Simulation summary

YAlO3 (Pmc21); r²SCAN; calculated smallest direct gap 5.040 eV
Al3In2P5 (I-4m2), at 3 gigapascals; r²SCAN; calculated smallest direct gap 1.701 eV
SnI2 (P3m1); AK13; calculated smallest direct gap 2.774 eV; vs experiment: SnI2 (layered 2H-PbI2 type (1T) monolayer, P-3m1): band gap = 2.94 eV (monolayer, film, scanning tunnelling spectroscopy)
scheelite-type CaMoO4 (I41/a), -2% biaxial strain in the (001) plane; HSE; calculated smallest direct gap 4.897 eV; vs experiment: unstrained CaMoO4 (I41/a): band gap = 4.76 eV (single crystal, optical absorption edge)
Ge2STe (Cm), (100) in-plane biaxial strain of +1.5%, no out-of-plane cell relaxation; B3PW91; calculated smallest direct gap 1.362 eV
chalcopyrite beryllium silicon nitride (I-42d); evGW0@r2SCAN; calculated smallest direct gap 5.240 eV
Cs2HfCl4Br2 (C2/m), +3% biaxial strain in the (100) plane, other dimensions held; M11; calculated smallest direct gap 10.25 eV
In4NP3 (P-4m2); r²SCAN; calculated smallest direct gap 0.237 eV
Al3Ga2InSb6 (P3m1), (11-20) biaxial strain, ε = -1%; HSE; calculated smallest direct gap 0.752 eV; energy relative to the unstrained cell 2.148 meV/atom; mean in-plane stress, positive in tension -1.154 GPa
AlAsIn3P3 (Pmm2); r²SCAN; calculated smallest direct gap 1.356 eV
Hf2N2O (I4/mmm); CAM-B3LYP; calculated smallest direct gap 6.375 eV
AlInMgSe4 (I-4), (110) biaxial strain, ε = +1%; HSE; calculated smallest direct gap 2.801 eV
InGa3Sb4 (P-43m); evGW@r2SCAN; calculated smallest direct gap 0.579 eV; vs experiment: Ga0.75In0.25Sb (alloy, F-43m): band gap = 0.5 eV (polycrystal, 300 K, electrical and optical)
Ca2MgAsSb (Cmc21), at 4 GPa; r²SCAN; calculated smallest direct gap 1.424 eV
MoTe4W (R3m); HSE; calculated smallest direct gap 1.299 eV
BrIS2V (P-1); rVV10; calculated smallest direct gap 0.736 eV
Ba3Ge2S8Sr (Pm); r2SCAN+D3(BJ)-ATM; calculated smallest direct gap 2.931 eV
HfSnSSe3 (P3m1), at 4 GPa; TASK; calculated smallest direct gap 2.034 eV
Al3As2P (P63mc), -3% [1-100] uniaxial strain, lateral dimensions fixed; sX-LDA; calculated smallest direct gap 2.305 eV
In2GaAsP2 (Imm2); HSE; calculated smallest direct gap 1.300 eV
Au2KRbSSe (Amm2), (001) in-plane biaxial strain of +1%, no out-of-plane cell relaxation; SCAN+rVV10; calculated smallest direct gap 2.400 eV
As2B3Sb (P3m1), (10-10) biaxial strain, ε = -1.5%; GLLB-SC; calculated smallest direct gap 1.666 eV
rhombohedral barium titanate (R3m), at 15 gigapascals; vdW-DF2; calculated smallest direct gap 1.960 eV; vs experiment: BaTiO3 (tetragonal, P4mm) at ambient pressure: smallest direct gap = 3.13 eV (single crystal, 298 K, from k^2 extrapolation, optical absorption edge)
Ag2CdSSe3Si (Cm), (001) in-plane biaxial strain of +2%, no out-of-plane cell relaxation; HSE; calculated smallest direct gap 1.472 eV; energy relative to the unstrained cell 6.847 meV/atom; mean in-plane stress, positive in tension 2.094 GPa